Simulation summary

At the GGA-PBE level, ZrTiO4 (space group Cmmm) (+1.6% biaxial strain in the (100) plane, other dimensions held) (remark: without LO-TO splitting) shows a highest phonon wavenumber at q = 0 (without LO–TO splitting) of 730 cm^-1. Measurements on unstrained ZrTiO4 (zirconium titanate, Zr/Ti disordered, Pbcn) find a highest zone-centre phonon of 790 cm⁻¹ (powder, Raman spectroscopy).
At the GGA-PBE level, ZrO2 (space group P42/nmc) (+1.5% biaxial strain in the (110) plane) (remark: without LO-TO splitting) shows a highest phonon wavenumber at q = 0 (without LO–TO splitting) of 609 cm^-1. In the lab, unstrained ZrO2 (tetragonal, P42/nmc) shows a highest zone-centre phonon of 648 cm⁻¹ (powder, Raman spectroscopy).
At the GGA-PBEsol level, rhombohedral BaBeTe2 (space group R-3m) (remark: without LO-TO splitting) shows a highest phonon wavenumber at q = 0 (without LO–TO splitting) of 243 cm^-1.
According to RPBE, SiO2 (space group I41/amd) (-2.4% uniaxial strain along [100]) (remark: without LO-TO splitting) has a highest phonon wavenumber at q = 0 (without LO–TO splitting) of 981 cm^-1. Experimentally, unstrained SiO2 (P42/mnm) has a highest zone-centre phonon of 966.2 cm⁻¹ (Raman).
According to GGA-PBE, a two-dimensional crystal of W2Se3S (biaxial strain ε∥ = -2%) (remark: without LO-TO splitting) has a highest phonon wavenumber at q = 0 (without LO–TO splitting) of 390 cm^-1.
According to r²SCAN, zinc-blende BP (space group F-43m) (remark: without LO-TO splitting) has a highest phonon wavenumber at q = 0 (without LO–TO splitting) of 818 cm^-1. Experiment gives it a highest zone-centre phonon of 794 cm⁻¹ (zinc blende, 300 K, Raman scattering).
At the GGA-PBEsol level, a two-dimensional crystal of antimony trisulfide (biaxial strain ε∥ = +0.5%) (remark: without LO-TO splitting) shows a highest phonon wavenumber at q = 0 (without LO–TO splitting) of 286 cm^-1.
At the GFN1-xTB (tight binding) level, cubic Ge3C5 (space group P-43m) (remark: without LO-TO splitting) shows a highest phonon wavenumber at q = 0 (without LO–TO splitting) of 825 cm^-1.
According to GGA-PBEsol, Ba2ScTaO6 (space group Pmm2) (remark: without LO-TO splitting) has a highest phonon wavenumber at q = 0 (without LO–TO splitting) of 750 cm^-1.
At the revPBE level, orthorhombic Mg2SSe (space group Pmn21) (remark: without LO-TO splitting) shows a highest phonon wavenumber at q = 0 (without LO–TO splitting) of 333 cm^-1.
At the GGA-PBE level, silicon (remark: without LO-TO splitting) shows a highest phonon wavenumber at q = 0 (without LO–TO splitting) of 503 cm^-1. Experiment gives it a highest zone-centre phonon of 520.9 cm⁻¹ (Raman).
According to SevenNet-0 (machine-learned potential), trigonal HgZnSe2 (space group P3m1) (remark: without LO-TO splitting) has a highest phonon wavenumber at q = 0 (without LO–TO splitting) of 180 cm^-1.